| compound | space group | case | measured | method | average volume per atom [Å³/atom] |
|---|---|---|---|---|---|
| MoWCo6 | Cmmm | - | - | PET-OMat-S (machine-learned potential) | 11.7 |
| Ti2AgAl3 | P2/m | - | - | r²SCAN | 16.0 |
| Li2O (lithium oxide) | P42/mnm | - | Li2O (Fm-3m): volume 8.19 Å³/atom (diffraction) | PBEsol+D3(BJ) | 9.1 |
| VGe | P213 | - | - | PBEsol | 14.0 |
| RbPBr6 | C2/m | - | - | rev-vdW-DF2 | 33.3 |
| Sr4GeTeI2 | P2/m | -1.5% uniaxial strain along [100] | - | PBEsol | 36.8 |
| Lu6CoRhNi4 | I4/mmm | - | - | MACE-MPA-0 (machine-learned potential) | 18.1 |
| TaMo5 | Cmmm | at 5 GPa | - | EAM (force field) | 15.6 |
| TiIn | P4/mmm | - | - | r²SCAN | 18.9 |
| La6Sn2ON | Fm-3m | - | - | BLYP | 28.1 |
| BaSrHf3O8 | Cm | - | - | PBEsol | 15.5 |
| GaAsO4 (gallium arsenate) | C2221 | - | GaAsO4 (P3121): volume 13.61 Å³/atom (173 K, diffraction) | PBEsol | 15.0 |